Simulation summary

Compound & Symmetry & System & experiment & Method & Remark & Result \\
\hline
Cd$_{2}$IP & P3m1, No. 156 & (11$\bar{2}$0) surface, 10.9 Å film & - & PBEsol+D3 & doubtful: it includes the strain energy of another functional's geometry & surface energy 0.39 J/m2 \\
Al$_{6}$As$_{3}$P$_{2}$Sb & Cm, No. 8 & - & - & GFN1-xTB (tight binding) & - & shear modulus (Hill average) 30.02 GPa; Young's modulus (Hill average) 78.75 GPa; highest zone-centre vibration of the computed cell 422.7 cm⁻¹ \\
ZrSSe & C2/m & N substituting for S, 25% N & - & PBE+D3(BJ) & - & lattice constant a 13.72 Å; lattice constant b 3.657 Å; lattice constant c 6.407 Å; mean distance from the doped site to its 3 nearest neighbours 2.058 Å; change in volume per atom -2.994 % \\
Nb6GaGe & Pm-3 & - & - & r2SCAN & - & density of states within about 0.4 eV of the Fermi level 1.102 states/eV per atom; energy of mixing from Nb3Ge and Nb3Ga in the Pm-3n structure -0.094 meV/atom \\
Au (gold) & I4/mmm, No. 139 & (100) surface, 5.1 Å film & Au (fcc, Fm-3m): work function = 5.22 eV (single crystal, (100) face) & LDA & - & work function 5.22 eV \\
GePt$_{2}$Si & Pm, No. 6 & substitutional aluminum impurity at the silicon site (Al$_{\mathrm{Si}}$) (next to 2 Ge and 6 Pt), 25% Al & - & r2SCAN & - & density of states within about 0.4 eV of the Fermi level 0.225 states/eV per atom \\
AgCNaO$_{3}$ & P6$_{3}$/mmc, No. 194 & - & - & r2SCAN & - & volume 12.2 Å³/atom \\
Sn3Ge & P3m1 & (11-20) surface, 4.5 Å film, hydrogen-capped & - & PBE & - & electron affinity 3.16 eV \\
α-CsCl & Pm-3m & (110) surface, 11.5 Å film & - & PBE+D3(BJ) & doubtful: it includes the strain energy of another functional's geometry & surface energy 0.25 J/m2 \\
HfZrZn & - & (110) film, about 9 Å thick, with Ag for the outermost Zn & - & PBEsol & - & mean distance to the nearest neighbour 2.836 Å; height between the outermost atoms 6.855 Å; distance from a replaced site to the nearest atom of the rest of the film 2.811 Å \\
intermetallic Ti$_{2}$AgIn & P4mm, No. 99 & (110) surface, 7.0 Å film & - & optB88-vdW & - & work function 4.05 eV \\
luzonite-type Ga$_{3}$InN$_{4}$ & - & - & - & PBEsol & doubtful: it includes the strain energy of another functional's geometry & energy of mixing from InN and GaN in the F-43m structure 40.97 meV/atom \\
ClCs$_{2}$I & R$\bar{3}$m, No. 166 & - & - & SCAN & doubtful: it includes the strain energy of another functional's geometry & formation energy -2.02 eV/atom \\
beta-gallium monoselenide & - & - & GaSe (P-6m2): formation enthalpy = -159 kJ/mol (298 K) & r2SCAN+D3(BJ) & - & formation energy -0.69 eV/atom \\
ScCl$_{3}$ (scandium trichloride) & R$\bar{3}$, No. 148 & neutral scandium monovacancy (V$_{\mathrm{Sc}}$), under +1.5% of biaxial strain in the (0001) plane, 32-atom cell & - & PBE+D3(BJ) & - & mean outward shift of the defect site's first shell of neighbours -0.183 Å; largest shift of a host atom 0.305 Å \\
Al$_{3}$As$_{2}$GaSb$_{2}$ & Pm, No. 6 & - & - & PBEsol & - & computed band gap 0.40 eV \\